Simulation summary

NbRe2S4Se2 [P3m1]
functional: PET-OMat-S (machine-learned potential)
remark: doubtful: it includes the strain energy of another functional's geometry
formation energy from the elements: -0.43 eV per atom

Ti3Se [Cmcm]
functional: HSE06
density of states N(E) averaged over approximately E_F ± 0.2 eV: 0.379 states/eV per atom

titanium(II) chloride (TiCl2) [Fmm2]
functional: rVV10
volume per atom: 19.7 A^3/atom

TiV4Mo [Cmmm]
functional: r²SCAN
density of states N(E) averaged over approximately E_F ± 0.2 eV: 1.198 states/eV per atom
G_VRH: 55.19 GPa
Hill-averaged Young's modulus: 150.6 GPa
Poisson's ratio (Hill): 0.365
polycrystalline longitudinal sound velocity: 6.181 km s⁻¹
polycrystalline shear wave velocity: 2.853 km s⁻¹

melilite-type Sr2MnGe2OS6, spins alternating (100) planes
functional: HISS
calculated energy gap: 4.08 eV
measured: Sr2MnGe2OS6 (P-421m): band gap 3.2 eV (powder, diffuse reflectance)

C3H3BrN2O3 [P21/m]
functional: rVV10
volume per atom: 11.7 A^3/atom

iron diboride (FeB2) [P6/mmm], on the lattice of TaB2
functional: BLYP
magnetization M: 1.04 μB/atom

ordered Ba2.5Sr0.5Ti2O7 [Amm2], +1% uniaxial strain along [001]
functional: CHGNet 0.3.0 (machine-learned potential)
volume per atom: 14.6 A^3/atom

Ba2Ag2Te2Se [C2/m]
functional: OFR2
calculated energy gap: 1.31 eV

Mn4Fe2Pd2CoNi3 [I4mm]
functional: PBEsol
magnetization M: 2.04 μB/atom

cubic cesium manganese trichloride, -3% biaxial strain in the (001) plane
functional: HLE17
largest atomic spin magnetic moment: 4.555 μB

CaZnCdSO6 [R3]
functional: B3PW91
reflectance R at λ = 589 nm: 9.625 %
589 nm refractive index: 1.899
optical extinction coefficient at a wavelength of 589 nm: 0.000
193 nm refractive index: 2.298
optical extinction coefficient at a wavelength of 193 nm: 0.304

Ga3Te2Se2 [C2/m]
functional: r²SCAN+rVV10
volume per atom: 23.7 A^3/atom

KAu2P [I-42d]
functional: r²SCAN
formation energy from the elements: -0.43 eV per atom

TaW3Co8 [P-4m2]
functional: SevenNet-l3i5 (machine-learned potential)
remark: without LO-TO splitting
top zone-centre optical mode: 362 cm-1

SrVSbO6 [P-1], P-1 order with 33% unlike pairs
functional: r²SCAN
median optical transition energy: 7.155 eV
total energy with respect to the Cm-ordered phase: -44.73 meV/atom